formula, space group, case, experiment, method, result
MnReCl6, P-31m, -, -, r2SCAN meta-GGA, magnetisation μ_0M computed with the r²SCAN functional 0.00 T
Cs2AgBiBr6, Fm-3m, -, "band gap 1.95 eV (double perovskite, single crystal, indirect); Cs2AgBiBr6 (Fm-3m): smallest direct gap 2.5 eV (film, optical absorption)", HSEsol, calculated E_g^dir 3.14 eV; calculated E_g (with SOC) 1.68 eV; ρ_calc 5.02 g/cm^3; ΔE vs. competing phases -6 meV per atom
intermetallic LuTl₃, Pm3̄m, -, -, r2SCAN meta-GGA, formation energy -0.2 eV per atom
NaLiCO₃, P6̄2m, -, -, r2SCAN meta-GGA, formation energy -1.9 eV per atom
LuOBr, Pmmn, -, -, r²SCAN+rVV10, ρ_calc 6.62 g/cm^3; ΔE vs. competing phases 53 meV per atom; cohesive energy 6.07 eV per atom
sodium copper palladium bromide NaCuPdBr₆, R3, -, -, r2SCAN meta-GGA, atomic volume 27 Å³ per atom
manganese iron germanide Mn₂Fe₂Ge, Cmcm, -, -, r2SCAN meta-GGA, maximum atomic magnetic moment μ_max 3.18 μB; volume magnetization μ_0M 0.00 T; Fermi-level spin polarization magnitude 0.0 %
hafnium niobium carbide HfNb₂C₃, P3̄m1, -, -, r2SCAN meta-GGA, formation energy -0.8 eV per atom
lead manganese fluoride PbMnF₆, R3̄, -, -, HSE06 hybrid DFT, HSE06 band gap 1.39 eV
Cu2O, I4/mmm, -, Cu2O (Pn-3m): volume 12.97 Å³/atom (diffraction), HSE06 hybrid DFT, atomic volume 14 Å³ per atom
cobalt rhenium oxide CoReO₄, Cmmm, -, -, r²SCAN+U+rVV10, atomic volume 11 Å³ per atom
iron rhenium oxide Fe₂ReO₆, P4₂/mnm, -, -, "PET-OMat, harmonic (on a structure that the potential relaxed and DFT didn't)", "lowest zone-center optical phonon frequency (MLIP, imaginary shown as negative) 76 cm^-1; ML-potential frequency of the top Gamma-point phonon excluding the LO shift 706 cm^-1; lowest cell-doubling zone-boundary phonon frequency (MLIP, imaginary modes shown as negative) 58 cm^-1; largest imaginary phonon frequency from a machine-learning potential (given as negative, 0 if none) 0 cm^-1; highest phonon wavenumber calculated with a machine-learning force field 706 cm^-1; mean phonon frequency ⟨ω⟩ (MLIP) 334 cm^-1"
K2NaTlF6, Fm-3m, -, -, HSE06 hybrid DFT, atomic volume 17 Å³ per atom
Ca₂BN₂F, Immm, -, -, r2SCAN meta-GGA, formation energy -2.0 eV per atom
CsCl-type LaHg, Pm3̄m, spin-paired calculation, -, r2SCAN meta-GGA, formation energy -0.6 eV per atom
barium platinum telluride BaPtTe, P2₁3, -, -, HSE06 hybrid DFT, calculated E_g^dir 0.94 eV
Na4V2(PO4)3, R-3c, -, -, r2SCAN meta-GGA, calculated band gap E_g 0.0 eV
iron chromium molybdenum oxide Fe₂CrMoO₆, R3, -, -, r²SCAN+U, magnetic moment 0.4 μ_B/atom
CsNaCu6S4, Cmcm, -, -, r2SCAN meta-GGA, ρ_calc 5.12 g/cm^3
Ba2YTaO6, Fm-3m, -, -, HSE06 hybrid DFT, formation energy -3.3 eV per atom
magnesium aluminum phosphide MgAl₂P₂, P6₃/mmc, -, -, r2SCAN meta-GGA, atomic volume 19 Å³ per atom
lanthanum nickel antimonide La₈Ni₂Sb₅, P1, spin-paired calculation, -, r2SCAN meta-GGA, ρ_calc 6.63 g/cm^3; cohesive energy 4.63 eV per atom; total density of states (TDOS) at E_F 0.67 per eV per atom
Cu₂AlBS₄, Pmn2₁, -, -, r2SCAN meta-GGA, ρ_calc 3.77 g/cm^3; ΔE vs. competing phases 28 meV per atom; cohesive energy 4.35 eV per atom
Na2AgSbS4, I-4, -, -, r2SCAN meta-GGA, magnetic moment 0.0 μ_B/atom
intermetallic Pt₂Sn₃, P6₃/mmc, -, -, DFT (PBE), formation energy -0.5 eV per atom
NaNbSe2, P63/mmc, start: r²SCAN, -, GW (G0W0@r²SCAN), calculated band gap E_g 1.0 eV
chromium vanadium oxide CrVO₄, Cmmm, -, -, r²SCAN+U, formation energy -2.3 eV per atom
Ag2NiCl4, Cmmm, -, -, DFT (PBE), formation energy -0.5 eV per atom
CoVO3, Pnma, -, -, r²SCAN+U, magnetic moment 0.0 μ_B/atom
intermetallic Cs₂Mn₃Ag₁₄, R3̄m, -, -, r2SCAN meta-GGA, shear modulus G 17 GPa; Young's modulus 47 GPa
NaBrF2, I-4m2, -, -, DFT (PBE), atomic volume 25 Å³ per atom
BiAs₂Te₃I₃, P31m, -, -, G0W0 with spin-orbit coupling, calculated band gap E_g 1.2 eV